Comparing methods with experiment: volume

### Ba3P4 (Fdd2)
| source | value | notes |
|---|---|---|
| lab | 29.74 Å³/atom | diffraction |
| r²SCAN | 30.4 Å³/atom | calculated |
| PBE | 30.45 Å³/atom | calculated |
| PBEsol | 28.86 Å³/atom | calculated |

### Bi2CoO3(SO4) (Pbcm)
| source | value | notes |
|---|---|---|
| lab | 13.82 Å³/atom | diffraction |
| r²SCAN+U+rVV10 | 13.58 Å³/atom | calculated |

### o-SiP
| source | value | notes |
|---|---|---|
| lab | 20.64 Å³/atom | 293 K, diffraction |
| LDA | 19.45 Å³/atom | calculated |
| PBE | 23.68 Å³/atom | calculated |
| HSE06 | 23.25 Å³/atom | calculated |

### cubic CsHgCl3 (Pm-3m)
| source | value | notes |
|---|---|---|
| lab | 32.20 Å³/atom | diffraction |
| PBE | 31.51 Å³/atom | calculated |
| PBEsol | 29.38 Å³/atom | calculated |
| LDA | 28.43 Å³/atom | calculated |

### majindeite (Mg2Mo3O8)
| source | value | notes |
|---|---|---|
| lab | 10.93 Å³/atom | 293 K, diffraction |
| HSE06 | 10.86 Å³/atom | calculated |
| r²SCAN | 10.94 Å³/atom | calculated |
| PBE0 | 10.86 Å³/atom | calculated |

### RbCuC2 (P42/mmc)
| source | value | notes |
|---|---|---|
| lab | 25.13 Å³/atom | diffraction |
| LDA | 22.82 Å³/atom | calculated |
| HSE06 | 25.98 Å³/atom | calculated |
| r²SCAN | 24.93 Å³/atom | calculated |

### (H3O)2H2P2O6 (Pccn)
| source | value | notes |
|---|---|---|
| lab | 10.03 Å³/atom | diffraction |
| r²SCAN+rVV10 | 9.46 Å³/atom | calculated |

### C16H10CdN6S2 (P-1)
| source | value | notes |
|---|---|---|
| lab | 11.54 Å³/atom | 213 K, diffraction |
| r²SCAN+rVV10 | 10.99 Å³/atom | calculated |

### TmFeO3 (Pnma)
| source | value | notes |
|---|---|---|
| lab | 11.10 Å³/atom | diffraction |
| HSE06 | 10.91 Å³/atom | calculated |
| r²SCAN | 10.88 Å³/atom | calculated |
| LDA | 9.51 Å³/atom | calculated |

### Hg6SnP4Cl6 (P213)
| source | value | notes |
|---|---|---|
| lab | 24.56 Å³/atom | diffraction |
| r²SCAN | 25.23 Å³/atom | calculated |

### C4H8BF4N5 (P-1)
| source | value | notes |
|---|---|---|
| lab | 10.03 Å³/atom | 296 K, diffraction |
| r²SCAN+rVV10 | 9.14 Å³/atom | calculated |

### MoSi2-type Ti2Pd
| source | value | notes |
|---|---|---|
| lab | 16.00 Å³/atom | diffraction |
| PBE | 16.16 Å³/atom | calculated |
| r²SCAN | 15.93 Å³/atom | calculated |
| MS-B86bl | 16.02 Å³/atom | calculated |

### CuBiW2O8 (P1)
| source | value | notes |
|---|---|---|
| lab | 13.12 Å³/atom | diffraction |
| PBEsol | 13.26 Å³/atom | calculated |
| HSE06 | 13.5 Å³/atom | calculated |
| r²SCAN | 13.32 Å³/atom | calculated |

### Na2Cd(SO4)2 (C2/c)
| source | value | notes |
|---|---|---|
| lab | 12.52 Å³/atom | 294 K, diffraction |
| r²SCAN | 12.43 Å³/atom | calculated |
| r²SCAN+rVV10 | 12.13 Å³/atom | calculated |

### Nd3Co13B2 (P6/mmm)
| source | value | notes |
|---|---|---|
| lab | 13.35 Å³/atom | diffraction |
| PBE | 13.28 Å³/atom | calculated |
| r²SCAN | 13.27 Å³/atom | calculated |

### C6H9NO7S (P-1)
| source | value | notes |
|---|---|---|
| lab | 10.75 Å³/atom | 93 K, diffraction |
| r²SCAN+rVV10 | 10.07 Å³/atom | calculated |